Q: What does HSE06+BSE give for dimagnesium silicate [P$\bar{3}$m1, no. 164] ([11$\bar{2}$0] axis strained by +3.6%, remaining dimensions unchanged)?
A: The real part of the complex refractive index at 589 nm with excitonic effects is 1.753.
As measured, unstrained Mg2SiO4 (olivine) has a refractive index of 1.651 (at 589 nm, mean index).

Q: What does HSE06+BSE give for Sr2InO3H [I4mm]?
A: The real part of the complex refractive index at 589 nm with excitonic effects is 2.149.

Task: estimate the HSE06+BSE result for CsLuO$_2$ [P6$_3$/mmc, no. 194].
Answer: real part of the complex refractive index at 589 nm with excitonic effects 2.039

Q: What does HSE06+BSE give for wurtzite beryllium monoxide [P6$_3$mc, no. 186]?
A: The real part of the complex refractive index at 589 nm with excitonic effects is 1.771.
Experimentally, it has a refractive index of 1.719 (bromellite (wurtzite type), at 589 nm).

Task: estimate the HSE06+BSE result for CaSnO3 [R3c].
Answer: real part of the complex refractive index at 589 nm with excitonic effects 2.048

Task: estimate the HSE06+BSE result for Sr$_5$CaO$_6$ [C2/m, no. 12].
Answer: real part of the complex refractive index at 589 nm with excitonic effects 2.000

Task: estimate the HSE06+BSE result for GaAsO4 [Cmmm] (on the lattice of AlAsO4).
Answer: real part of the complex refractive index at 589 nm with excitonic effects 1.989

Q: What does G0W0+BSE give for HfSi2GeO8 [Cmm2]?
A: The real part of the complex refractive index at 589 nm with excitonic effects is 1.941.

Task: estimate the HSE06+BSE result for CaPbHf$_2$O$_6$ [Imm2, no. 44].
Answer: real part of the complex refractive index at 589 nm with excitonic effects 2.406

Task: estimate the HSE06+BSE result for KLiTe [P$\bar{6}$m2, no. 187].
Answer: real part of the complex refractive index at 589 nm with excitonic effects 2.529

Q: What does HSE06+BSE give for AlBN$_2$ [R3m, no. 160]?
A: The real part of the complex refractive index at 589 nm with excitonic effects is 2.267.

Task: estimate the HSE06+BSE result for MgZn$_4$O$_5$ [I4/mmm, no. 139].
Answer: real part of the complex refractive index at 589 nm with excitonic effects 2.103

Task: estimate the HSE06+BSE result for Sr$_3$Ga$_3$Ge$_2$SbO$_{14}$ [P321, no. 150].
Answer: real part of the complex refractive index at 589 nm with excitonic effects 1.885

Q: What does HSE06+BSE give for MgO [Fm-3m]?
A: The real part of the complex refractive index at 589 nm with excitonic effects is 1.811.
In the lab, it shows a refractive index of 1.74 (at 589 nm).

Q: What does HSE06+BSE give for FrGaO$_2$ [I$\bar{4}$2d, no. 122] ((001) in-plane biaxial strain of -3.6%, no out-of-plane cell relaxation)?
A: The real part of the complex refractive index at 589 nm with excitonic effects is 2.016.

Q: What does HSE06+BSE give for wurtzite aluminium nitride?
A: The real part of the complex refractive index at 589 nm with excitonic effects is 2.129.
In the lab, it shows a refractive index of 2.15 (infrared).

Task: estimate the HSE06+BSE result for GaAl$_6$BN$_8$ [P$\bar{4}$m2, no. 115] ((001) in-plane biaxial strain of +2%, no out-of-plane cell relaxation).
Answer: real part of the complex refractive index at 589 nm with excitonic effects 2.269

Task: estimate the HSE06+BSE result for Ga3ScO6 [R-3].
Answer: real part of the complex refractive index at 589 nm with excitonic effects 2.133

Q: What does HSE06+BSE give for alpha-TeO2 [P41212] (-3% biaxial strain in the (110) plane, other dimensions held)?
A: The real part of the complex refractive index at 589 nm with excitonic effects is 2.589.
In experiments on unstrained TeO2 (P41212), the refractive index is 2.26 (at 633 nm).

Task: estimate the HSE06+BSE result for BaAl2O4 [C2].
Answer: real part of the complex refractive index at 589 nm with excitonic effects 1.799
Experimentally, BaAl2O4 (P63) has a refractive index of 1.683 (at 589 nm).

Q: What does HSE06+BSE give for CdB$_2$GeO$_6$ [R$\bar{3}$, no. 148] (cell parameters taken from MgB$_2$GeO$_6$)?
A: The real part of the complex refractive index at 589 nm with excitonic effects is 1.921.

Task: estimate the G0W0+BSE result for YHBrI [P6$_3$mc, no. 186] (P = 2 GPa).
Answer: real part of the complex refractive index at 589 nm with excitonic effects 2.350

Q: What does HSE06+BSE give for alpha-gallium sesquioxide ((10$\bar{1}$0) in-plane biaxial strain of -3.6%, no out-of-plane cell relaxation)?
A: The real part of the complex refractive index at 589 nm with excitonic effects is 2.024.
Experimentally, Ga2O3 (R-3c) has a refractive index of 2.01 (film, 269 nm, at 633 nm, spectroscopic ellipsometry).

Q: What does HSE06+BSE give for Mg3ZnO4 [P-43m] (at 4 GPa)?
A: The real part of the complex refractive index at 589 nm with excitonic effects is 1.876.